rock-salt rubidium bromide
functional: PET-MAD-S 1.6 (machine-learned potential)
V/N: 41.8 A^3/atom
expt.: volume = 40.65 Å³/atom (diffraction)